modderite (CoAs): calculated and measured properties

Formation energy
- calculated, r2SCAN+rVV10: -0.219 eV/atom
- calculated, HSE: -0.102 eV/atom
- calculated, PET-OMat-S (machine-learned potential): -0.29 eV/atom
- calculated, LDA: -0.425 eV/atom
- calculated, MACE-MPA-0 (machine-learned potential): -0.297 eV/atom
- calculated, GGA-PBEsol: -0.365 eV/atom
- calculated, optB88-vdW: -0.162 eV/atom
- calculated, SevenNet-l3i5 (machine-learned potential): -0.329 eV/atom
- calculated, GGA-PBE: -0.294 eV/atom
- calculated, r²SCAN: -0.19 eV/atom
- experiment: -13.6 kcal/mol, or -0.295 eV/atom (formation enthalpy, CoP type, 298 K)
- experiment: -40.6 kJ/mol, or -0.21 eV/atom (formation enthalpy, 298.15 K)

Band gap
- calculated, GGA-PBE: 0.00 eV
- calculated, HISS+SOC: 0.00 eV
- calculated, PBEsol+DMFT: 0.00 eV
- calculated, LDA: 0.00 eV
- calculated, optB88-vdW: 0.00 eV
- calculated, r2SCAN+rVV10: 0.00 eV
- calculated, PW91: 0.00 eV
- calculated, WC: 0.00 eV
- calculated, GGA-PBEsol: 0.00 eV
- calculated, r²SCAN: 0.00 eV
- calculated, HSE: 0.00 eV
- experiment: 0 eV (a metal, no gap)

Volume
- calculated, GGA-PBE: 13.48 Å³/atom
- calculated, SevenNet-l3i5 (machine-learned potential): 13.44 Å³/atom
- calculated, r²SCAN: 13.2 Å³/atom
- calculated, PET-MAD-S 1.6 (machine-learned potential): 13.11 Å³/atom
- calculated, SevenNet-0 (machine-learned potential): 13.46 Å³/atom
- calculated, optB88-vdW: 13.74 Å³/atom
- calculated, LDA: 12.61 Å³/atom
- calculated, HISS+SOC: 12.64 Å³/atom
- calculated, r2SCAN+rVV10: 13.07 Å³/atom
- calculated, HSE: 12.79 Å³/atom
- calculated, GGA-PBEsol: 12.87 Å³/atom
- calculated, PET-OMat-S (machine-learned potential): 13.44 Å³/atom
- calculated, MACE-MPA-0 (machine-learned potential): 13.49 Å³/atom
- experiment: 13.52 Å³/atom (diffraction)